Within a learned potential, harmonic, on a structure that the potential relaxed and DFT didn't, AgCdBeInTe4 (Pc) is found to have a MLIP-predicted lowest ω_opt(Γ) (< 0 if imaginary) of 29 1/cm, an ω_max(Γ) (MLIP, no LO-TO splitting) of 468 1/cm, a MLIP-predicted frequency of the softest cell-doubling mode (negative for an unstable mode) of 25 1/cm, an imaginary soft-mode frequency from an ML potential (most negative value, 0 if none) of 0 1/cm, a maximum phonon frequency (machine-learning potential) of 476 1/cm and a mean phonon frequency ⟨ω⟩ (MLIP) of 148 1/cm.

Within a learned potential, harmonic, on a structure that the potential relaxed and DFT didn't, orthorhombic Cd₂GaAsS₂ (#36) is found to have a MLIP-predicted lowest ω_opt(Γ) (< 0 if imaginary) of 37 1/cm, an ω_max(Γ) (MLIP, no LO-TO splitting) of 341 1/cm, a MLIP-predicted frequency of the softest cell-doubling mode (negative for an unstable mode) of 24 1/cm, an imaginary soft-mode frequency from an ML potential (most negative value, 0 if none) of 0 1/cm, a maximum phonon frequency (machine-learning potential) of 346 1/cm and a mean phonon frequency ⟨ω⟩ (MLIP) of 182 1/cm.

Within a learned potential, harmonic, on a structure that the potential relaxed and DFT didn't, ZrTiPt2 (Cm) is found to have a MLIP-predicted lowest ω_opt(Γ) (< 0 if imaginary) of 11 1/cm, an ω_max(Γ) (MLIP, no LO-TO splitting) of 244 1/cm, a MLIP-predicted frequency of the softest cell-doubling mode (negative for an unstable mode) of 14 1/cm, an imaginary soft-mode frequency from an ML potential (most negative value, 0 if none) of -10 1/cm and a maximum phonon frequency (machine-learning potential) of 262 1/cm.

orthorhombic Ta₅B₃C₂ (#63) was studied in a learned potential, harmonic, on a structure that the potential relaxed and DFT didn't, where its MLIP-predicted lowest ω_opt(Γ) (< 0 if imaginary) equals 49 1/cm, its ω_max(Γ) (MLIP, no LO-TO splitting) equals 715 1/cm, its MLIP-predicted frequency of the softest cell-doubling mode (negative for an unstable mode) equals 25 1/cm, its imaginary soft-mode frequency from an ML potential (most negative value, 0 if none) equals 0 1/cm, its maximum phonon frequency (machine-learning potential) equals 716 1/cm and its mean phonon frequency ⟨ω⟩ (MLIP) equals 377 1/cm.

orthorhombic Ba₂Gd₂Cu₂Ti₂O₁₁ (#26) was studied in a learned potential, harmonic, on a structure that the potential relaxed and DFT didn't, where its MLIP-predicted lowest ω_opt(Γ) (< 0 if imaginary) equals 59 1/cm, its ω_max(Γ) (MLIP, no LO-TO splitting) equals 791 1/cm, its MLIP-predicted frequency of the softest cell-doubling mode (negative for an unstable mode) equals 31 1/cm, its imaginary soft-mode frequency from an ML potential (most negative value, 0 if none) equals 0 1/cm, its maximum phonon frequency (machine-learning potential) equals 804 1/cm and its mean phonon frequency ⟨ω⟩ (MLIP) equals 318 1/cm.

Within a learned potential, harmonic, on a structure that the potential relaxed and DFT didn't, KBa5Hf5NbO18 (Pmmm) is found to have a MLIP-predicted lowest ω_opt(Γ) (< 0 if imaginary) of 71 1/cm, an ω_max(Γ) (MLIP, no LO-TO splitting) of 844 1/cm, a MLIP-predicted frequency of the softest cell-doubling mode (negative for an unstable mode) of 41 1/cm, an imaginary soft-mode frequency from an ML potential (most negative value, 0 if none) of 0 1/cm, a maximum phonon frequency (machine-learning potential) of 845 1/cm and a mean phonon frequency ⟨ω⟩ (MLIP) of 295 1/cm.

Within a learned potential, harmonic, on a structure that the potential relaxed and DFT didn't, trigonal TeS₂O₈ (#147) is found to have a MLIP-predicted lowest ω_opt(Γ) (< 0 if imaginary) of -104 1/cm, an ω_max(Γ) (MLIP, no LO-TO splitting) of 1424 1/cm, a MLIP-predicted frequency of the softest cell-doubling mode (negative for an unstable mode) of -155 1/cm, an imaginary soft-mode frequency from an ML potential (most negative value, 0 if none) of -155 1/cm and a maximum phonon frequency (machine-learning potential) of 1432 1/cm.

triclinic (NO)(PF₆) (#1) was studied in a learned potential, harmonic, on a structure that the potential relaxed and DFT didn't, where its MLIP-predicted lowest ω_opt(Γ) (< 0 if imaginary) equals 46 1/cm, its ω_max(Γ) (MLIP, no LO-TO splitting) equals 2407 1/cm, its MLIP-predicted frequency of the softest cell-doubling mode (negative for an unstable mode) equals 32 1/cm, its imaginary soft-mode frequency from an ML potential (most negative value, 0 if none) equals 0 1/cm, its maximum phonon frequency (machine-learning potential) equals 2408 1/cm and its mean phonon frequency ⟨ω⟩ (MLIP) equals 452 1/cm.

tetragonal CrGeTaN₄ (#91) was studied in a learned potential, harmonic, on a structure that the potential relaxed and DFT didn't, where its MLIP-predicted lowest ω_opt(Γ) (< 0 if imaginary) equals -20 1/cm, its ω_max(Γ) (MLIP, no LO-TO splitting) equals 857 1/cm, its MLIP-predicted frequency of the softest cell-doubling mode (negative for an unstable mode) equals 11 1/cm, its imaginary soft-mode frequency from an ML potential (most negative value, 0 if none) equals -20 1/cm and its maximum phonon frequency (machine-learning potential) equals 857 1/cm.

cubic V₆CoGa (#200) was studied in a learned potential, harmonic, on a structure that the potential relaxed and DFT didn't, where its MLIP-predicted lowest ω_opt(Γ) (< 0 if imaginary) equals 161 1/cm, its ω_max(Γ) (MLIP, no LO-TO splitting) equals 328 1/cm, its MLIP-predicted frequency of the softest cell-doubling mode (negative for an unstable mode) equals 98 1/cm, its imaginary soft-mode frequency from an ML potential (most negative value, 0 if none) equals 0 1/cm, its maximum phonon frequency (machine-learning potential) equals 328 1/cm and its mean phonon frequency ⟨ω⟩ (MLIP) equals 210 1/cm.

Sr2Nb2O7 (Imma) was studied in a learned potential, harmonic, on a structure that the potential relaxed and DFT didn't, where its MLIP-predicted lowest ω_opt(Γ) (< 0 if imaginary) equals -134 1/cm, its ω_max(Γ) (MLIP, no LO-TO splitting) equals 876 1/cm, its MLIP-predicted frequency of the softest cell-doubling mode (negative for an unstable mode) equals -117 1/cm, its imaginary soft-mode frequency from an ML potential (most negative value, 0 if none) equals -134 1/cm and its maximum phonon frequency (machine-learning potential) equals 894 1/cm. In the lab, Sr2Nb2O7 (Cmc21) shows a highest zone-centre phonon of 864.9 cm⁻¹ (300 K, Raman scattering).

tetragonal NiNbSbO₆ (#113) was studied in a learned potential, harmonic, on a structure that the potential relaxed and DFT didn't, where its MLIP-predicted lowest ω_opt(Γ) (< 0 if imaginary) equals -31 1/cm, its ω_max(Γ) (MLIP, no LO-TO splitting) equals 899 1/cm, its MLIP-predicted frequency of the softest cell-doubling mode (negative for an unstable mode) equals -40 1/cm, its imaginary soft-mode frequency from an ML potential (most negative value, 0 if none) equals -40 1/cm and its maximum phonon frequency (machine-learning potential) equals 908 1/cm.

Within a learned potential, harmonic, on a structure that the potential relaxed and DFT didn't, Zr5Al2SiN (C2/m) is found to have a MLIP-predicted lowest ω_opt(Γ) (< 0 if imaginary) of 48 1/cm, an ω_max(Γ) (MLIP, no LO-TO splitting) of 573 1/cm, a MLIP-predicted frequency of the softest cell-doubling mode (negative for an unstable mode) of 48 1/cm, an imaginary soft-mode frequency from an ML potential (most negative value, 0 if none) of 0 1/cm, a maximum phonon frequency (machine-learning potential) of 574 1/cm and a mean phonon frequency ⟨ω⟩ (MLIP) of 235 1/cm.

Within a learned potential, harmonic, on a structure that the potential relaxed and DFT didn't, tetragonal ZnB₂Se₄ (#82) is found to have a MLIP-predicted lowest ω_opt(Γ) (< 0 if imaginary) of 106 1/cm, an ω_max(Γ) (MLIP, no LO-TO splitting) of 626 1/cm, a MLIP-predicted frequency of the softest cell-doubling mode (negative for an unstable mode) of 64 1/cm, an imaginary soft-mode frequency from an ML potential (most negative value, 0 if none) of 0 1/cm, a maximum phonon frequency (machine-learning potential) of 675 1/cm and a mean phonon frequency ⟨ω⟩ (MLIP) of 290 1/cm.

orthorhombic Ta₂MoTcNi₂B₄ (#25) was studied in a learned potential, harmonic, on a structure that the potential relaxed and DFT didn't, where its MLIP-predicted lowest ω_opt(Γ) (< 0 if imaginary) equals 141 1/cm, its ω_max(Γ) (MLIP, no LO-TO splitting) equals 664 1/cm, its MLIP-predicted frequency of the softest cell-doubling mode (negative for an unstable mode) equals 89 1/cm, its imaginary soft-mode frequency from an ML potential (most negative value, 0 if none) equals 0 1/cm, its maximum phonon frequency (machine-learning potential) equals 664 1/cm and its mean phonon frequency ⟨ω⟩ (MLIP) equals 345 1/cm.

Within a learned potential, harmonic, on a structure that the potential relaxed and DFT didn't, monoclinic CuNb₂O₆ (#14) (element: Cu) is found to have a MLIP-predicted lowest ω_opt(Γ) (< 0 if imaginary) of 95 1/cm, an ω_max(Γ) (MLIP, no LO-TO splitting) of 907 1/cm, a MLIP-predicted frequency of the softest cell-doubling mode (negative for an unstable mode) of 59 1/cm, an imaginary soft-mode frequency from an ML potential (most negative value, 0 if none) of 0 1/cm, a maximum phonon frequency (machine-learning potential) of 916 1/cm and a mean phonon frequency ⟨ω⟩ (MLIP) of 371 1/cm.

NF3 (P213) was studied in a learned potential, harmonic, on a structure that the potential relaxed and DFT didn't, where its MLIP-predicted lowest ω_opt(Γ) (< 0 if imaginary) equals -26 1/cm, its ω_max(Γ) (MLIP, no LO-TO splitting) equals 1049 1/cm, its MLIP-predicted frequency of the softest cell-doubling mode (negative for an unstable mode) equals -29 1/cm, its imaginary soft-mode frequency from an ML potential (most negative value, 0 if none) equals -29 1/cm and its maximum phonon frequency (machine-learning potential) equals 1053 1/cm.

cubic Sc₂Ta₂Fe₃Ge (#224) (element: Ge) was studied in a learned potential, harmonic, on a structure that the potential relaxed and DFT didn't, where its MLIP-predicted lowest ω_opt(Γ) (< 0 if imaginary) equals 64 1/cm, its ω_max(Γ) (MLIP, no LO-TO splitting) equals 330 1/cm, its MLIP-predicted frequency of the softest cell-doubling mode (negative for an unstable mode) equals 69 1/cm, its imaginary soft-mode frequency from an ML potential (most negative value, 0 if none) equals 0 1/cm, its maximum phonon frequency (machine-learning potential) equals 331 1/cm and its mean phonon frequency ⟨ω⟩ (MLIP) equals 176 1/cm.

Within a learned potential, harmonic, on a structure that the potential relaxed and DFT didn't, In2TiSe5 (P-1) is found to have a MLIP-predicted lowest ω_opt(Γ) (< 0 if imaginary) of 36 1/cm, an ω_max(Γ) (MLIP, no LO-TO splitting) of 285 1/cm, a MLIP-predicted frequency of the softest cell-doubling mode (negative for an unstable mode) of 22 1/cm, an imaginary soft-mode frequency from an ML potential (most negative value, 0 if none) of 0 1/cm, a maximum phonon frequency (machine-learning potential) of 306 1/cm and a mean phonon frequency ⟨ω⟩ (MLIP) of 140 1/cm.

Within a learned potential, harmonic, on a structure that the potential relaxed and DFT didn't, monoclinic Na₄SrFe₃P₄O₁₆ (#6) is found to have a MLIP-predicted lowest ω_opt(Γ) (< 0 if imaginary) of 60 1/cm, an ω_max(Γ) (MLIP, no LO-TO splitting) of 1221 1/cm, a MLIP-predicted frequency of the softest cell-doubling mode (negative for an unstable mode) of 21 1/cm, an imaginary soft-mode frequency from an ML potential (most negative value, 0 if none) of 0 1/cm, a maximum phonon frequency (machine-learning potential) of 1236 1/cm and a mean phonon frequency ⟨ω⟩ (MLIP) of 432 1/cm.

Within a learned potential, harmonic, on a structure that the potential relaxed and DFT didn't, trigonal HfTa₄WN₆ (#143) is found to have a MLIP-predicted lowest ω_opt(Γ) (< 0 if imaginary) of 140 1/cm, an ω_max(Γ) (MLIP, no LO-TO splitting) of 715 1/cm, a MLIP-predicted frequency of the softest cell-doubling mode (negative for an unstable mode) of 98 1/cm, an imaginary soft-mode frequency from an ML potential (most negative value, 0 if none) of 0 1/cm, a maximum phonon frequency (machine-learning potential) of 715 1/cm and a mean phonon frequency ⟨ω⟩ (MLIP) of 395 1/cm.

Within a learned potential, harmonic, on a structure that the potential relaxed and DFT didn't, tetragonal MgHfZr (#107) is found to have a MLIP-predicted lowest ω_opt(Γ) (< 0 if imaginary) of 126 1/cm, an ω_max(Γ) (MLIP, no LO-TO splitting) of 221 1/cm, a MLIP-predicted frequency of the softest cell-doubling mode (negative for an unstable mode) of 46 1/cm, an imaginary soft-mode frequency from an ML potential (most negative value, 0 if none) of 0 1/cm, a maximum phonon frequency (machine-learning potential) of 244 1/cm and a mean phonon frequency ⟨ω⟩ (MLIP) of 149 1/cm.

Within a learned potential, harmonic, on a structure that the potential relaxed and DFT didn't, orthorhombic Sc₂W₃GeSi₃ (#62) (element: Ge) is found to have a MLIP-predicted lowest ω_opt(Γ) (< 0 if imaginary) of 64 1/cm, an ω_max(Γ) (MLIP, no LO-TO splitting) of 438 1/cm, a MLIP-predicted frequency of the softest cell-doubling mode (negative for an unstable mode) of 40 1/cm, an imaginary soft-mode frequency from an ML potential (most negative value, 0 if none) of 0 1/cm, a maximum phonon frequency (machine-learning potential) of 439 1/cm and a mean phonon frequency ⟨ω⟩ (MLIP) of 240 1/cm.

Sc9V3Mo8Ge4Si12 (Pm) (element: Ge) was studied in a learned potential, harmonic, on a structure that the potential relaxed and DFT didn't, where its MLIP-predicted lowest ω_opt(Γ) (< 0 if imaginary) equals 87 1/cm, its ω_max(Γ) (MLIP, no LO-TO splitting) equals 431 1/cm, its MLIP-predicted frequency of the softest cell-doubling mode (negative for an unstable mode) equals 52 1/cm, its imaginary soft-mode frequency from an ML potential (most negative value, 0 if none) equals 0 1/cm, its maximum phonon frequency (machine-learning potential) equals 435 1/cm and its mean phonon frequency ⟨ω⟩ (MLIP) equals 257 1/cm.

monoclinic Ca₉FeO₁₀ (#12) (element: Fe) was studied in a learned potential, harmonic, on a structure that the potential relaxed and DFT didn't, where its MLIP-predicted lowest ω_opt(Γ) (< 0 if imaginary) equals 127 1/cm, its ω_max(Γ) (MLIP, no LO-TO splitting) equals 520 1/cm, its MLIP-predicted frequency of the softest cell-doubling mode (negative for an unstable mode) equals 87 1/cm, its imaginary soft-mode frequency from an ML potential (most negative value, 0 if none) equals 0 1/cm, its maximum phonon frequency (machine-learning potential) equals 577 1/cm and its mean phonon frequency ⟨ω⟩ (MLIP) equals 301 1/cm.